When Ti₂Nb₃VN₆ (Cm) (-3% biaxial strain in the (001) plane) is calculated with DFT-PBE, the density of states within about 0.4 eV of the Fermi energy is 0.436 states/eV per atom, the strain energy per atom is 34.83 meV per atom and the mean in-plane stress σ∥ (positive = tensile) is -18.41 GPa.

We ran DFT-PBEsol on W₃MoSi₈ (C2/m) (+0.75% uniaxial strain along [010]) and found that its density of states within about 0.4 eV of the Fermi energy is 0.124 states/eV per atom, its strain energy per atom is 0.887 meV per atom and its axial stress under uniaxial loading (tensile positive) is 2.927 GPa.

When Co (Fm-3m) (spins ferromagnetic) is calculated with WC, the density of states within about 0.4 eV of the Fermi energy is 1.073 states/eV per atom, the spin polarization near EF is -66.98 % and the largest single-site spin moment (m_max) is 1.704 μ_B. As measured, Co (cubic close-packed (fcc), nanocrystalline, Fm-3m) has an ordered moment of 1.8 μB (film, 21.6 nm, for Co, 300 K, SQUID magnetometry).

When MgCdCu₂O₄ (Pm) (Pm order with 62% unlike pairs) is calculated with WC (remark: doubtful), the density of states within about 0.4 eV of the Fermi energy is 0.701 states/eV per atom.

We ran TPSS on Ru7B3 (P63mc) and found that its density of states within about 0.4 eV of the Fermi energy is 0.861 states/eV per atom.

We ran DFT-PBEsol on Ca₃Zn₄As₄ (Immm) (at 10 GPa) and found that its density of states within about 0.4 eV of the Fermi energy is 0.170 states/eV per atom.

We ran DFT-PBEsol on Ta3Si3C4Ge2 (P3m1) (at 20 GPa) and found that its density of states within about 0.4 eV of the Fermi energy is 0.368 states/eV per atom.

We ran DFT-PBE on Zr₃Ta₅C₈ (R-3m) (-0.8% uniaxial strain along [0001]) and found that its density of states within about 0.4 eV of the Fermi energy is 0.278 states/eV per atom.

When Mo2Ta2S7Se (P3m1) is calculated with r2SCAN+rVV10, the density of states within about 0.4 eV of the Fermi energy is 0.318 states/eV per atom.

We ran DFT-PBE on HfTiRu₂O₈ (P2/m) (+2.4% uniaxial strain along [100], other dimensions held) (remark: doubtful: the average over energy may be far from the value at the Fermi level itself, and can even change the other way) and found that its density of states within about 0.4 eV of the Fermi energy is 0.670 states/eV per atom.

We ran PBE+rVV10L on TaNb₃S₈ (P3m1) (on the lattice of TaNb3Se8) (remark: doubtful) and found that its density of states within about 0.4 eV of the Fermi energy is 0.703 states/eV per atom.

We ran DFT-r2SCAN on Ga₆N₅P (P3m1) (+3% biaxial strain in the (0001) plane) and found that its density of states within about 0.4 eV of the Fermi energy is 0.033 states/eV per atom.